First-principles data

r2SCAN+rVV10 predicts that RbCrCl3 (space group C2/c) has a theoretical minimum direct energy gap of 1.12 eV.

HSE06 predicts that Cs$_{2}$ZnSnS$_{4}$ (space group C2) has a theoretical minimum direct energy gap of 3.66 eV.

HSE06 predicts that BaPb2Cl6 (space group P3) has a theoretical minimum direct energy gap of 4.65 eV.

In experiments on MgAl2S4 (Pnma), the band gap is 4.14 eV (single crystal, 300 K, optical energy gap). HSE06 gives MgAl2S4 (space group I-4) a theoretical minimum direct energy gap of 4.52 eV.

HSE06 gives Lu$_{2}$O$_{2}$Te (space group I4/mmm) a theoretical minimum direct energy gap of 2.91 eV.

HSE06 gives Cs$_{2}$CaI$_{2}$Cl$_{2}$ (space group I4/mmm) a theoretical minimum direct energy gap of 5.41 eV.

HSE06 predicts that LiRaSeF (space group P4/nmm) has a theoretical minimum direct energy gap of 4.21 eV.

HSE06 gives K2TlFe3O6 (space group P1) a theoretical minimum direct energy gap of 3.95 eV.

HSEsol predicts that InSnCl$_{5}$ (space group P2$_{1}$) has a theoretical minimum direct energy gap of 3.46 eV, a theoretical E$_{g}$^SOC of 3.26 eV, a crystal density of 3.16 g/cm3 and an energy relative to competing phases of 82 meV atom⁻¹.

HSE06 predicts that Ba$_{2}$ZrGeO$_{6}$ (space group P6$_{3}$/mmc) has a theoretical minimum direct energy gap of 5.19 eV.

r2SCAN+rVV10 predicts that LuOI (lutetium oxyiodide) (space group R$\bar{3}$m) has a theoretical minimum direct energy gap of 2.44 eV.

HSE06 predicts that Mg(OH)2 (space group Cmc21) has a theoretical minimum direct energy gap of 6.27 eV.

HSE06 gives K2NaAlF6 (space group Fm-3m) a theoretical minimum direct energy gap of 9.51 eV.

PBE+U gives CrMoCl$_{4}$F$_{2}$ (space group P4/m) a theoretical minimum direct energy gap of 1.04 eV.

PBE predicts that LiMnAs (space group P4/nmm) has a theoretical minimum direct energy gap of 0.29 eV.

In experiments on SrO (NaCl type, Fm-3m), the smallest direct gap is 5.79 eV (single crystal, 2 K, direct gap at X point). HSE06 predicts that SrO (strontium oxide) (space group P6$_{3}$/mmc) has a theoretical minimum direct energy gap of 4.53 eV.